Simulation summary

Crystal & Symmetry & System & Functional & Theoretical minimum direct band gap [eV] & experiment \\
\hline
Ba2BiTaO6 & R-3 & +0.8% biaxial strain in the (0001) plane & B3LYP+D3(BJ)-ATM & 4.026 & Ba2BiTaO6 (R-3): band gap = 3.2 eV (film, 40 nm, optical absorption) \\
tetragonal perovskite NbKO3 & - & (001) plane strained biaxially by -0.8% & RPBE & 2.524 & - \\
NaK5Se3 & P-62m & - & WC & 1.169 & - \\
MoWSe2Te2 & P3m1 & uniaxial strain ε = -1.5% along [11-20] & GW (G₀W₀@PBE) & 1.582 & - \\
CaAl2Si2-type BaMg2As2 & P-3m1 & - & HSE06 & 2.066 & - \\
rock salt CsH & - & - & PBE0@PBE & 3.847 & band gap = 4.4 eV (at zero pressure) \\
B20 CoSi & P2_13 & - & B3LYP & 0.592 & - \\
2H-WTe2 & - & - & B3LYP & 1.975 & - \\